DFT results

r2SCAN+rVV10 predicts that CdZnSe2 (P3m1) has an average volume per atom of 25.3 Å^3/atom. Experimentally, KLaTe2 (R-3m) has a volume of 38.36 Å³/atom (diffraction). r2SCAN+rVV10 predicts that potassium lanthanum telluride (KLaTe$_2$) (I4$_1$/amd, #141) has an average volume per atom of 37.2 Å^3/atom. r²SCAN predicts that lead bismuth gold fluoride (PbBiAuF$_8$) (I$\bar{4}$, #82) has an average volume per atom of 20.3 Å^3/atom. r2SCAN+rVV10 gives Bi$_2$O$_2$S (bismuth oxysulfide) (I4/mmm, #139) an average volume per atom of 17.5 Å^3/atom. r²SCAN gives ScP2O6F (I-42d) an average volume per atom of 13.5 Å^3/atom. Experimentally, NaAlGe (P4/nmm) has a volume of 21.46 Å³/atom (diffraction). r²SCAN gives NaAlGe (P4/nmm) an average volume per atom of 21.1 Å^3/atom. r2SCAN+rVV10 predicts that KVO$_3$·H$_2$O (P1, #1) has an average volume per atom of 12.1 Å^3/atom. r²SCAN predicts that cesium cadmium scandium selenide (CsCdScSe$_3$) (Cmcm, #63) has an average volume per atom of 30.1 Å^3/atom.